Computed values

| formula | symmetry | measured | method | result |
|---|---|---|---|---|
| Ti3GeC2 MAX phase | - | shear modulus = 142 GPa, Young's modulus = 347 GPa (polycrystal, 298 K, resonant ultrasound spectroscopy), Poisson's ratio = 0.19 (300 K, ultrasonic pulse echo) | PBE0 | isotropic shear modulus 141 GPa; isotropic Young's modulus 342 GPa; isotropic Poisson's ratio 0.208; elastic constant C11 384 GPa; elastic constant C12 119 GPa; elastic constant C13 96.9 GPa |
| cadmium telluride | - | shear modulus = 14.2 GPa, Young's modulus = 36.52 GPa (cubic), Poisson's ratio = 0.4, C11 = 53.8 GPa (293 K), C12 = 36.5 GPa (zinc blende) | PBE | isotropic shear modulus 13.4 GPa; isotropic Young's modulus 35.6 GPa; isotropic Poisson's ratio 0.331; elastic constant C11 46.1 GPa; elastic constant C12 29.7 GPa; elastic constant C13 29.7 GPa |
| B1 hafnium mononitride | - | shear modulus = 174 GPa (rock salt), Young's modulus = 420 GPa (ceramic, 298 K, stoichiometric, porosity unknown), Poisson's ratio = 0.25 (cubic), C11 = 679 GPa (rock salt), C12 = 119 GPa (295 K, neutron scattering) | r²SCAN | isotropic shear modulus 164 GPa; isotropic Young's modulus 413 GPa; isotropic Poisson's ratio 0.257; elastic constant C11 610 GPa; elastic constant C12 120 GPa; elastic constant C13 120 GPa |
| sillenite Bi12GeO20 | - | shear modulus = 34.95 GPa (cubic, single crystal, 295 K, Hill average of single-crystal constants, adiabatic, resonance), Young's modulus = 82 GPa, Poisson's ratio = 0.28, C11 = 128 GPa (single crystal, constant electric field), C12 = 30.5 GPa (single crystal, 300 K) | r²SCAN+rVV10 | isotropic shear modulus 36.8 GPa; isotropic Young's modulus 93.6 GPa; isotropic Poisson's ratio 0.272; elastic constant C11 140 GPa; elastic constant C12 32.6 GPa; elastic constant C13 32.6 GPa |
| cadmium orthosilicate | Fddd | - | r²SCAN | isotropic shear modulus 45.5 GPa; isotropic Young's modulus 122 GPa; isotropic Poisson's ratio 0.343; elastic constant C11 196 GPa; elastic constant C12 70.1 GPa; elastic constant C13 136 GPa |
| niobium triselenide | P2_1/m | Young's modulus = 250 GPa (298 K, along chain axis, vibrating reed) | r²SCAN+D4 | isotropic shear modulus 24.7 GPa; isotropic Young's modulus 61.7 GPa; isotropic Poisson's ratio 0.247; elastic constant C11 48.4 GPa; elastic constant C12 15.6 GPa; elastic constant C13 22.6 GPa |
| grossular (Ca3Al2Si3O12) | - | shear modulus = 108.9 GPa (grossular, garnet, single crystal, 298 K, 99 mol% grossular), Poisson's ratio = 0.24 (grossular), C11 = 321.7 GPa (grossular, garnet, single crystal, 298 K, 99 mol% grossular), C12 = 91.2 GPa (grossular, garnet, single crystal, 298 K, 99 mol% grossular) | PBE0 | isotropic shear modulus 107 GPa; isotropic Young's modulus 265 GPa; isotropic Poisson's ratio 0.237; elastic constant C11 319 GPa; elastic constant C12 92.6 GPa; elastic constant C13 92.6 GPa |
| clinopyroxene calcium magnesium metasilicate | - | shear modulus = 63.7 GPa (diopside), Young's modulus = 170 GPa (diopside, sintered bioceramic), Poisson's ratio = 0.26 (diopside) | r²SCAN0 | isotropic shear modulus 77.1 GPa; isotropic Young's modulus 191 GPa; isotropic Poisson's ratio 0.237; elastic constant C11 223 GPa; elastic constant C12 78.1 GPa; elastic constant C13 61.8 GPa |
| hcp Gd | P63/mmc | shear modulus = 21.8 GPa (α, 298 K), Young's modulus = 54.8 GPa (hexagonal), Poisson's ratio = 0.259 (α, 298 K), C11 = 67.83 GPa (single crystal, 300 K), C12 = 25.59 GPa (quoted from Palmer), C13 = 20.72 GPa (quoted from Palmer) | PBE0 | isotropic shear modulus 30.0 GPa; isotropic Young's modulus 71.9 GPa; isotropic Poisson's ratio 0.197; elastic constant C11 82.9 GPa; elastic constant C12 24.3 GPa; elastic constant C13 13.3 GPa |
| rock-salt lithium bromide | - | shear modulus = 15.06 GPa (rock salt, 295 K, Hill average of single-crystal elastic constants, ultrasonic pulse), Young's modulus = 37.67 GPa (NaCl structure, polycrystal, 298 K, Voigt-Reuss-Hill average of single-crystal constants, from single-crystal elastic constants), Poisson's ratio = 0.253 (rock salt, 295 K, Hill average of single-crystal elastic constants, ultrasonic pulse), C11 = 39.4 GPa (300 K), C12 = 18.8 GPa (rock salt, single crystal) | vdW-DF2 | isotropic shear modulus 14.7 GPa; isotropic Young's modulus 37.1 GPa; isotropic Poisson's ratio 0.259; elastic constant C11 38.3 GPa; elastic constant C12 19.3 GPa; elastic constant C13 19.3 GPa |
| hcp magnesium metal | P6_3/mmc | shear modulus = 16.5 GPa (298 K), Young's modulus = 44.8 GPa (cast), Poisson's ratio = 0.29 (hcp, polycrystal), C11 = 59 GPa (hexagonal, single crystal, 298 K, adiabatic), C12 = 26 GPa (hexagonal, single crystal), C13 = 21.55 GPa (hcp, 240 K) | LDA | isotropic shear modulus 19.9 GPa; isotropic Young's modulus 51.2 GPa; isotropic Poisson's ratio 0.287; elastic constant C11 67.0 GPa; elastic constant C12 30.4 GPa; elastic constant C13 23.5 GPa |
| hexagonal close-packed rhenium | - | shear modulus = 178 GPa (hexagonal), Young's modulus = 470 GPa (hcp), Poisson's ratio = 0.286 (hcp (A3)), C11 = 644.5 GPa (hexagonal, single crystal, 293 K, ultrasonic), C12 = 275.3 GPa (hexagonal, single crystal, 298 K), C13 = 207.8 GPa (hexagonal, single crystal, 298 K) | PBEsol | isotropic shear modulus 189 GPa; isotropic Young's modulus 489 GPa; isotropic Poisson's ratio 0.293; elastic constant C11 657 GPa; elastic constant C12 291 GPa; elastic constant C13 232 GPa |
| dimorphite (tetraarsenic trisulfide) | - | - | SCAN | isotropic shear modulus 4.16 GPa; isotropic Young's modulus 10.5 GPa; isotropic Poisson's ratio 0.257; elastic constant C11 13.2 GPa; elastic constant C12 4.1 GPa; elastic constant C13 5.4 GPa |
| D03 Fe3Ga | Fm-3m | - | vdW-DF3-opt2 | isotropic shear modulus 61.6 GPa; isotropic Young's modulus 167 GPa; isotropic Poisson's ratio 0.353; elastic constant C11 209 GPa; elastic constant C12 179 GPa; elastic constant C13 179 GPa |
| gallium(III) phosphide | - | shear modulus = 56.5 GPa, Young's modulus = 139 GPa (polycrystal, 298 K), Poisson's ratio = 0.31 (single crystal), C11 = 140.5 GPa (298 K), C12 = 62.5 GPa (cubic, single crystal) | r²SCAN | isotropic shear modulus 57.9 GPa; isotropic Young's modulus 142 GPa; isotropic Poisson's ratio 0.229; elastic constant C11 142 GPa; elastic constant C12 60.5 GPa; elastic constant C13 60.5 GPa |
| inverse spinel magnesium ferrite | Imma | MgFe2O4 (alloy, Fd-3m): shear modulus = 80.1 GPa (ultrasonics at 300 MPa) | HSE06 | isotropic shear modulus 86.2 GPa; isotropic Young's modulus 224 GPa; isotropic Poisson's ratio 0.299 |